Computed values

When MgNi3C [#221] (compare: mixture) is calculated with PBEsol against the same mixture, the PBEsol energy relative to the mixture of competing phases is 45 meV atom⁻¹.
When the oxygen-bridged dimer H2N–Si–O–Si(NH)–H is calculated with DFT-PBE, the strain plus steric repulsion energy is 0.94 eV per dimer and the IP is 4.32 eV.
When MgSn2O5 [#63] is calculated with G₀W₀@r²SCAN, the bandgap calculated with G0W0 is 4.45 eV.
When the (11-21) surface of La3CuTiS7 [P63] is calculated with DFT-r2SCAN (remark: may be polar), the specific surface energy is 0.72 J m⁻².
When GaSb doped to 10^18.95 cm⁻³ with zinc and grown at 600 °C with the anion chemical potential a fraction 0.5 of the way from the anion-poor to the anion-rich limit is calculated with VASP (PBEsol with hybrid band edges) (remark: in holes, at the solubility limit), the log10 of the doping limit per cubic centimeter is 20.22.
When GaAsO4 (P3121) is measured, the volume is 13.63 Å³/atom (293 K, diffraction). When GaAsO4 [#113] is calculated with DFT-r2SCAN, the atomic volume is 9.5 Å³/atom.
We ran DFT-r2SCAN on Mg2Rh2Al [#139] and found that its magnetic moment per atom is 0.00 Bohr magnetons per atom.
We ran r²SCAN+rVV10 on Lu5In2Te8 [P2/m] and found that its heat of formation is -1.26 eV atom⁻¹.
When Ca2MgO2Br2 [#156] is calculated with r²SCAN+rVV10, the heat of formation is -2.40 eV atom⁻¹.
When CsLi2(OH)3 [#11] is calculated with DD-r²SCANH with spin-orbit coupling, the computed E_g is 8.57 eV.
When the Ni3GaBi2 (01-18) surface [#166] (non-spin-polarized) is calculated with DFT-r2SCAN, the workfunction is 4.33 eV.
When Ag3Pd/Ag(111) under −1% strain at 150 °C is calculated with RPBE energies in a Boltzmann average over cells with 0 to 3 CO, the fractional surface coverage (θ) of CO is 0.039 ML.